DFT results

## B<sub>3</sub>Al<sub>4</sub>NAs<sub>6</sub> [R3m]
r2SCAN results
mean atomic volume: 17 Å3/atom

## rhombohedral barium metatitanate
PET-OMat-S (machine-learned potential) results
mean atomic volume: 14 Å3/atom
experimental value: volume = 12.83 Å³/atom (diffraction)

## K<sub>2</sub>AgI<sub>3</sub> [P-3m1]
PBEsol results
mean atomic volume: 36 Å3/atom
experimental value: K2AgI3 (Pnma): volume = 38.47 Å³/atom (diffraction)

## W3Mo2 [C2/m], +0.8% biaxial strain in the (001) plane
PBEsol results
mean atomic volume: 16 Å3/atom

## bcc indium metal
LDA results
mean atomic volume: 25 Å3/atom
experimental value: In (I4/mmm): volume = 26.02 Å³/atom (diffraction)

## W<sub>3</sub>Nb<sub>3</sub>Al<sub>2</sub>C<sub>4</sub> [P3m1]
PBEsol results
mean atomic volume: 13 Å3/atom

## bismuth sesquioxide [P-3m1]
revTPSS results
mean atomic volume: 15 Å3/atom
experimental value: Bi2O3 (P-421c): volume = 16.91 Å³/atom (diffraction)

## BaFe2PAs [I4mm]
PBE results
mean atomic volume: 19 Å3/atom

## Nb<sub>2</sub>Mo<sub>2</sub>CP<sub>3</sub> [P3m1]
PET-MAD-S 1.6 (machine-learned potential) results
mean atomic volume: 14 Å3/atom

## δ-WN [P-6m2]
PBE results
mean atomic volume: 10 Å3/atom
experimental value: volume = 10.23 Å³/atom (diffraction)

## SnSi3C4 [P3m1], +2% biaxial strain in the (0001) plane
PET-OMat-S (machine-learned potential) results
mean atomic volume: 12 Å3/atom

## Al<sub>7</sub>P<sub>3</sub>Sb<sub>4</sub> [Imm2]
PET-OMat-S (machine-learned potential) results
mean atomic volume: 26 Å3/atom

## L12 NbZn<sub>3</sub>
PBE results
mean atomic volume: 15 Å3/atom
experimental value: volume = 15.22 Å³/atom (diffraction)

## GeCSi<sub>6</sub> [Cm], under biaxial strain of -3.6% in the (100) plane
r2SCAN results
mean atomic volume: 17 Å3/atom

## MgZnSn<sub>2</sub>O<sub>6</sub> [R3], at p = 4 GPa
PBEsol results
mean atomic volume: 11 Å3/atom

## Sc<sub>2</sub>TiS<sub>4</sub>Cl<sub>2</sub> [I4/mmm]
PBE results
mean atomic volume: 29 Å3/atom

## Ca3CS [Pm-3m]
PET-OMat-S (machine-learned potential) results
mean atomic volume: 24 Å3/atom

## hexagonal tungstia [P6/mmm], at p = 20 GPa
SevenNet-0 (machine-learned potential) results
mean atomic volume: 14 Å3/atom
experimental value: WO3 (P6/mmm) at ambient pressure: volume = 14.99 Å³/atom (diffraction)

## CuAl<sub>3</sub> [C2/m]
PBEsol results
mean atomic volume: 15 Å3/atom

## AuAgTe<sub>4</sub> [P2/c], +0.75% [010] uniaxial strain
PET-OMAD-S+D3(BJ) (machine-learned potential) results
remark: doubtful: it relaxed to a cell whose proportions differ from the given one's by over 8%
mean atomic volume: 24 Å3/atom
experimental value: unstrained AuAgTe4 (P2/c): volume = 27.81 Å³/atom (diffraction)

## TaWSe<sub>2</sub>Te<sub>2</sub> [P3m1], under biaxial strain of +1.5% in the (0001) plane
PBE+D3(BJ) results
mean atomic volume: 23 Å3/atom

## CdMg3O4 [Amm2]
PBEsol results
mean atomic volume: 14 Å3/atom

## ordered AlP<sub>0.5</sub>As<sub>0.5</sub> [P3m1]
GFN1-xTB (tight binding) results
mean atomic volume: 21 Å3/atom

## B20 CoSi [P213], -3% biaxial strain in the (001) plane
PET-MAD-S 1.6 (machine-learned potential) results
mean atomic volume: 10 Å3/atom

## Ni<sub>3</sub>Al<sub>4</sub> [C2/m], +0.5% [001] uniaxial strain
LDA results
mean atomic volume: 13 Å3/atom

## face-centered cubic nickel
PBE results
mean atomic volume: 11 Å3/atom
experimental value: volume = 10.94 Å³/atom (293 K, diffraction)

## ZrTi<sub>3</sub>Si<sub>2</sub>Ge<sub>2</sub> [Pmm2]
WC results
mean atomic volume: 16 Å3/atom

## anatase-type SnO2 [I41/amd]
rigid-ion Morse (force field) results
mean atomic volume: 13 Å3/atom
experimental value: SnO2 (P42/mnm): volume = 11.92 Å³/atom (diffraction)

## ordered Sn<sub>0.5</sub>Ge<sub>0.5</sub>Se [Pmn2<sub>1</sub>]
r2SCAN+rVV10 results
mean atomic volume: 25 Å3/atom

## Cu<sub>4</sub>TiS<sub>4</sub> [I-42m], under biaxial strain of -3% in the (001) plane
PBEsol results
mean atomic volume: 16 Å3/atom

## Sr<sub>2</sub>Cu<sub>2</sub>SiGe [Pmm2], under biaxial strain of +1% in the (001) plane
PBEsol results
mean atomic volume: 23 Å3/atom

## TaNbAsP [Imm2]
MACE-MPA-0 (machine-learned potential) results
mean atomic volume: 17 Å3/atom